Calculated properties

Li2BiNbO6 (space group R-3) by LDA -> calculated lowest direct bandgap 1.538 eV
rocksalt SeSn by LDA (remark: doubtful: it includes the strain energy of another functional's geometry) -> total-energy difference E − E_Pnma -4.94 meV per atom
orthorhombic CoGeNiSi (space group Pmc21, #26), -3% [001] uniaxial strain, lateral dimensions fixed by PBEsol -> D(E) averaged from about 0.2 eV below to about 0.2 eV above E_F 0.336 states/eV per atom, σ (uniaxial, tension positive) -9.777 GPa
wurtzite GaSb (space group P63mc, #186) by PW91 -> cell volume per atom 29.8 Å³ per atom
CdHgSSe (space group Pmm2) by PBE -> formation energy -0.39 eV/atom
TiZr2Ge (space group R-3m) by PBE (remark: not the ground state) -> D(E) averaged from about 0.4 eV below to about 0.4 eV above E_F 1.124 states/eV per atom, maximum spin magnetic moment on a single atom 0.917 μB
cubic TeZn by LDA -> cell volume per atom 27.1 Å³ per atom; vs experiment: volume 28.08 Å³/atom (diffraction)
orthorhombic B2In2P3Sb (space group Cmm2, #35) by PBEsol -> cell volume per atom 19.2 Å³ per atom
monoclinic CHfN2Zr2 (space group C2/c, #15) by PET-OMAD-S (machine-learned potential) -> bulk modulus 235 GPa
L21 FeRu2Sn by PBE -> net magnetization 1.03 Bohr magnetons per atom; vs experiment: saturation moment per atom 0.825 μB (Heusler, 77 K, in a field of 7 kOe)
alpha-cristobalite O2Si, +2% [110] uniaxial strain, lateral dimensions fixed by HSE06@PBE -> calculated lowest direct bandgap 7.272 eV; vs experiment: unstrained O2Si (P42/mnm): optical gap 8.75 eV (single crystal, 290 K, optical absorption threshold)
monoclinic Co4MnP4W3 (space group Pm, #6) by RPBE -> D(E) averaged from about 0.4 eV below to about 0.4 eV above E_F 0.703 states/eV per atom, spin polarisation of the electronic states near the Fermi level -1.29 %, maximum spin magnetic moment on a single atom 2.781 μB